Zr9Pt11 (I4/m): theory against experiment

Volume: calculated: DFT (r2SCAN) 18.54 Å³/atom | lab: 18.26 Å³/atom (diffraction)